DFT results

## Be2Ni3Y [P6/mmm, No. 191]
DFT (r2SCAN) results
mean atomic volume: 12.2 Å^3/atom

## Br2Cl5ScZr2 [C2, No. 5]
r2SCAN+rVV10 results
mean atomic volume: 25.4 Å^3/atom

## B4Ir2Li7Rh5 [Cmmm, No. 65]
DFT (r2SCAN) results
mean atomic volume: 12.3 Å^3/atom

## PRh6ScSi3 [P-6m2, No. 187]
DFT (r2SCAN) results
mean atomic volume: 14.0 Å^3/atom

## LaO6Sc2Y [Pmc21, No. 26]
DFT-PBE results
mean atomic volume: 13.0 Å^3/atom

## Ga2ReSn [P42/mnm, No. 136]
DFT-PBE results
mean atomic volume: 20.4 Å^3/atom

## AlLuO4Sr [C2/m, No. 12]
DFT (r2SCAN) results
mean atomic volume: 11.6 Å^3/atom

## Fe3Pd [P4/mbm, No. 127]
DFT (r2SCAN) results
mean atomic volume: 13.0 Å^3/atom
observed: Fe3Pd (Pm-3m): volume = 13.91 Å³/atom (diffraction)